Calculated properties

compound & space group & case & measured & theory & average volume per atom [Å3/atom] \\
\hline
naquite (iron monosilicide) & - & - & - & SevenNet-l3i5 (machine-learned potential) & 11 \\
gray selenium (Se) & - & +1.6% biaxial strain in the (10-10) plane & unstrained Se (P3221): volume 27.10 Å³/atom (diffraction) & PBEsol+D3(BJ) & 23 \\
AlCuRu & P3m1, no. 156 & at 9 GPa & - & LAK & 13 \\
PtNiSi4 & R-3m & at 2.5 GPa & - & DFT (PBEsol) & 14 \\
ZnCd$_2$Te$_3$ & Imm2, no. 44 & +0.75% uniaxial strain along [001] & - & bond-order (force field) & 32 \\
B2 ZnAu & - & at 4 GPa & ZnAu (Pm-3m) at ambient pressure: volume 15.58 Å³/atom (diffraction) & DFT (PBE) & 16 \\
GeSi$_2$ & P3m1, no. 156 & - & - & GFN1-xTB (tight binding) & 23 \\
TlO$_4$Cl & F$\bar{4}$3m, no. 216 & +0.75% biaxial strain in the (110) plane & unstrained TlO4Cl (F-43m): volume 18.36 Å³/atom (diffraction) & DFT (LDA) & 17 \\